Ca2PdCuP2 (P-6m2, no. 187), +2% biaxial strain in the (0001) plane / M06-SX / computed electronic band gap: 0.00 eV
PbCd2SSe2 (Imm2, no. 44) / WC / computed electronic band gap: 0.95 eV
Cs2TeO2F4 (I4/mmm, no. 139), at 4 GPa / vdW-DF3-opt1 / computed electronic band gap: 3.32 eV
AgCd2InSe4 (Cm, no. 8), on the lattice of AgCd2GaSe4 / HSE / computed electronic band gap: 0.82 eV
pyrochlore-type indium disilicate, +5.4% shear strain between [001] and [110] / DD-r²SCANH / computed electronic band gap: 4.89 eV
C14H8Se2 (P2_1/c, no. 14) / evGW0@r²SCAN / computed electronic band gap: 4.33 eV
AgHg2GaS2Se2 (Cm, no. 8), on the lattice of AgCd2GaS2Se2 / LMBJ / computed electronic band gap: 0.78 eV
beta-indium monoselenide (P6_3/mmc, no. 194), at 2 GPa / TASK / computed electronic band gap: 1.58 eV; vs measured: InSe (P63/mmc) at ambient pressure: band gap = 1.34 eV (single crystal, 17 K, optical absorption edge)
carbon ditelluride (CTe2) (Pnma, no. 62) / mBEEF / computed electronic band gap: 1.25 eV
ordered Hf0.25Zr0.5Ti0.25O2 (C222, no. 21), -3% biaxial strain in the (010) plane / GW (G0W0@r²SCAN) / computed electronic band gap: 5.37 eV
Al2Te5 (Cmc21), on the lattice of In2Te5 / rev-vdW-DF2 / computed electronic band gap: 0.93 eV
wolframite-type scandium tantalate, -2.4% uniaxial strain along [010] / SCAN / computed electronic band gap: 4.54 eV